* Fe3Co2Ni [#164]: PET-OMat-S (machine-learned potential) second-order elastic constant C11 281.1 GPa, second-order elastic constant C12 131.5 GPa, second-order elastic constant C13 89.99 GPa, second-order elastic constant C33 323.5 GPa, second-order elastic constant C44 37.01 GPa
* SrTiNi2P2 [#160]: DFT (PBEsol) density of states within about 0.2 eV of the Fermi energy 0.388 states/eV per atom
* Zr2TiSiO8 [I-4m2], +1% biaxial strain in the (001) plane: B3LYP computed direct gap Eg,dir 5.455 eV
* Ti3V2N5 [#166], +2% [0001] uniaxial strain: PET-OMAD-S (machine-learned potential) atomic volume 9.0 Å³/atom
* MoCoAl10 [#148]: EAM (force field) (remark: doubtful: it relaxed to a cell whose proportions differ from the given one's by over 8%) atomic volume 16.3 Å³/atom
* GaAl2 [#139], +1.6% [100] uniaxial strain: DFT (PBE) (remark: doubtful: the k-mesh, or the interpolation on it, may be too coarse) density of states within about 0.2 eV of the Fermi energy 0.358 states/eV per atom, ⟨vF⟩ 13.13 10⁵ m/s
* Y2O3 (yttria) [#167]: GLLB-SC hole eff. mass (directional harmonic avg.) 2.546 m_e
* MnPBr [#29], nonmagnetic calculation: DFT (PBE) lattice parameter a 5.820 Å, b 6.064 Å, c lattice constant 5.706 Å, ρ_calc 5.469 g/cm^3, mean nearest-neighbor separation 2.336 Å
* HfTaNbC3 [#164], ordered, space group P-3m1, 33% unlike pairs: r2SCAN meta-GGA (remark: doubtful: it includes the strain energy of another functional's geometry) formation energy -0.86 eV per atom
* tetragonal dimolybdenum nitride: DFT (PBE) atomic volume 12.1 Å³/atom [measured: volume 11.76 Å³/atom (diffraction)]
* SnSi2CGe2 [Cm], -1.2% biaxial strain in the (001) plane: r2SCAN meta-GGA E_strain 3.174 meV/atom, ⟨σ∥⟩ (tension positive) -2.119 GPa
* Hg2AsCl [#160]: r2SCAN+rVV10 (remark: doubtful) ⟨vF⟩ 3.431 10⁵ m/s